DFT results

We ran HSE12s on ZrMnZn3Hg (R3m) and found that its magnetization M is 0.47 μB/atom.

We ran GAM on Mn4Se3S (P-43m) (remark: not the ground state) and found that its magnetization M is 2.50 μB/atom.

We ran LDA on Sn2CdO2I2 (C2/m) and found that its mean atomic volume is 23.2 Å³ per atom.

As measured, CoAs2O6 (P-31m) has an ordered moment of 2.66 μB (for Co, low-temperature neutron powder diffraction). We ran WC on CoAs2O6 (P-31m) and found that its maximum local spin moment is 2.560 μ_B.